We ran HSE06 hybrid DFT on Th3P4-type hafnium(IV) nitride (+3% [110] uniaxial strain) and found that its calculated band gap is 1.93 eV. Experiment gives unstrained Hf3N4 (I-43d) a band gap of 2.05 eV (soft X-ray absorption and emission spectroscopy).